crystal, symmetry, case, method, result, experiment
CuIn2PSe2, "I-4m2, no. 119", "(100)-oriented surface, 4.1 Å film", DFT (LDA), CBM depth below vacuum 4.57 eV, -
HfWN2, "P-6, no. 174", -, BLYP, mean density of states in a window of roughly ±0.4 eV centred on EF 0.171 states/eV per atom, -
MgMn4ZnSe6, "Amm2, no. 38", -, DFT (PBEsol), mean density of states in a window of roughly ±0.4 eV centred on EF 0.345 states/eV per atom; spin polarization near the Fermi level -40.20 %; largest atomic spin magnetic moment 4.176 Bohr magnetons, -
SrCaS4, "P4/nbm, no. 125", -, DFT (PBEsol), mean atomic volume 21.6 Å³/atom, -
CsKAl2Te4, "C2, no. 5", -, PET-OMAD-S (machine-learned potential), mean atomic volume 37.7 Å³/atom, -
TiMoMn4, F-43m, "neutral Ti vacancy, 24-atom cell, from the pure elements", SOGGA, defect formation enthalpy ΔHf 4.13 eV, -
Fe2NiPt4In, Fmmm, -, MACE-MPA-0 (machine-learned potential), mean atomic volume 14.9 Å³/atom, -
MgCr2O4 (magnesium chromite), "I4_1/amd, no. 141", -, hybrid DFT (HSE06), calculated widest band gap in the vicinity of the Fermi level 4.398 eV; calculated HOMO-LUMO gap 4.398 eV; largest atomic spin magnetic moment 2.879 Bohr magnetons, "ordered moment = 1.94 μB (for Cr, neutron diffraction); MgCr2O4 (Fd-3m): band gap = 2.98 eV (nanostructure)"